Calculated properties

DFT (PBEsol) gives HfSi2Ge3 [I-4m2] a density of 5.353 g/cm3, an average nearest-neighbor distance ⟨dNN⟩ of 2.443 Å, a length of lattice vector a of 3.967 Å, a c lattice constant of 17.84 Å and an avg. NN distance at the Hf site (4 neighbors) of 2.626 Å. optB88-vdW predicts that tetragonal AgI [P4/nmm] (remark: without LO-TO splitting) has a highest-frequency Γ mode without LO–TO splitting of 117 cm^-1. In experiments on AgI (P63mc), the highest zone-centre phonon is 112 cm⁻¹ (nanostructure, Raman scattering). DFT (PBE) gives CsSnClBr2 [P4/mmm] a density of 3.786 g/cm3, an average nearest-neighbor distance ⟨dNN⟩ of 3.116 Å, a length of lattice vector a of 5.924 Å, a c lattice constant of 5.586 Å and an avg. NN distance at the Sn site (6 neighbors) of 2.906 Å. DFT (PBEsol) predicts that a sheet of In3Al2GaSe6 (+0.75% biaxial strain in its plane) has an average nearest-neighbor distance ⟨dNN⟩ of 2.550 Å, an out-of-plane distance between the outermost atoms of 5.093 Å, a minimum first-shell distance around Ga of 2.538 Å and a largest Ga–ligand distance in the first coordination shell of 2.625 Å. revPBE predicts that MoRe3 [I4/mmm] has a DOS within ~0.2 eV of EF of 0.791 states/eV per atom and an average Fermi velocity of 7.048 10⁵ m/s. DFT (PBE) gives Fe2Co2Ni [C2/m] (at 2.5 GPa) a length of lattice vector a of 8.252 Å, a b of 2.483 Å, a c lattice constant of 6.128 Å, a density of 8.606 g/cm3, an average nearest-neighbor distance ⟨dNN⟩ of 2.459 Å and a minimum first-shell distance around Ni of 2.474 Å. DFT (PBE) predicts that Ge3Ni6Si3Ta [P-6m2] (remark: doubtful: the average over energy may be far from the value at the Fermi level itself, and can even change the other way) has a DOS within ~0.4 eV of EF of 0.534 states/eV per atom. RPBE+SOC gives zinc-blende ZrC [F-43m] a theoretical band gap of 0.43 eV. DFT (PBEsol) predicts that Bi2FeMnO6 [R3] (-3% biaxial strain in the (0001) plane) has a DOS within ~0.2 eV of EF of 0.352 states/eV per atom, a degree of spin polarisation around EF of -98.94 %, a largest single-site spin moment (m_max) of 3.449 μB and a mean biaxial stress (tension positive) of -8.450 GPa. PBE+D3(BJ) predicts that Hf2Se6Zr [P-3m1] (+0.8% biaxial strain in the (0001) plane) has a lowest zone-centre optic mode frequency (negative when imaginary) of 20.94 cm^-1. PBE+D3(BJ) gives InTe [P63/mmc] a bulk modulus of 24 GPa. In experiments on InTe (I4/mcm), the bulk modulus is 28.7 GPa (high-pressure diffraction). PET-MAD-S 1.6+D3(BJ) (machine-learned potential) predicts that ordered In0.25Ga0.75S [P3m1] has a stiffness matrix element C44 of 11.05 GPa and a VRH Poisson's ratio of 0.261. DFT (PBEsol) gives InIr3 [Pm-3m] a VRH Poisson's ratio of 0.345, a longitudinal acoustic velocity (polycrystalline average) of 4.657 km s⁻¹, a transverse sound velocity vt of the polycrystalline aggregate of 2.262 km s⁻¹ and a Debye temperature (elastic) of 305.4 K. r2SCAN meta-GGA predicts that BaCaHf2O6 [Fm-3m] (on the lattice of BaCaTi2O6) (remark: doubtful) has a hole effective mass (harmonic mean over directions) of 0.556 mₑ. PW91 gives MgP2Ru [R3m] (at 4 GPa) a DOS within ~0.2 eV of EF of 0.829 states/eV per atom and an average Fermi velocity of 3.504 10⁵ m/s. HSE06@PBE predicts that CdO4Sn2Zn [P4mm] (at 6 GPa) has a theoretical lowest direct bandgap of 1.478 eV. revTPSS predicts that NaCl-type SSn has a volume of 24.3 Å³/atom. In experiments on it, the volume is 24.39 Å³/atom (diffraction). DFT (PBE) gives ordered MoS1.75Se0.25 [Cm] (remark: doubtful) a conduction-band effective mass of 0.57 mₑ. DFT (PBEsol) gives Ag3AsLi3P [P3m1] (-0.5% uniaxial strain along [0001]) a length of lattice vector a of 4.390 Å, a c lattice constant of 7.777 Å, a density of 5.761 g/cm3, an average nearest-neighbor distance ⟨dNN⟩ of 2.559 Å, a minimum first-shell distance around Ag of 2.537 Å and a largest Ag–ligand distance in the first coordination shell of 2.947 Å. PET-OMat-S (machine-learned potential) predicts that PtCo3Si4 [Pm] has a bulk modulus of 184 GPa. MACE-MPA-0 (machine-learned potential) gives rhombohedral BaTiO3 [R3m] (-3% biaxial strain in the (0001) plane) a volume of 12.8 Å³/atom. Experiment gives unstrained BaTiO3 (R3m) a volume of 12.84 Å³/atom (diffraction). DFT (PBEsol) gives a nanosheet of Cl2IPSc2 an ionisation energy of 4.69 eV. DFT (PBE) predicts that CsTiICl2 [P4/mmm] (-0.75% uniaxial strain along [100]) has a magnetic moment per atom of 0.40 Bohr magnetons per atom. PBE+D3(BJ) gives CuO [P63/mmc] (at 4.5 GPa) a length of lattice vector a of 3.195 Å, a c lattice constant of 15.65 Å, a density of 5.726 g/cm3, an average nearest-neighbor distance ⟨dNN⟩ of 1.845 Å, a minimum first-shell distance around Cu of 1.845 Å and a largest Cu–ligand distance in the first coordination shell of 1.846 Å. In the lab, CuO (C2/c) at ambient pressure shows a density of 6.4 g/cm³ (293 to 298 K).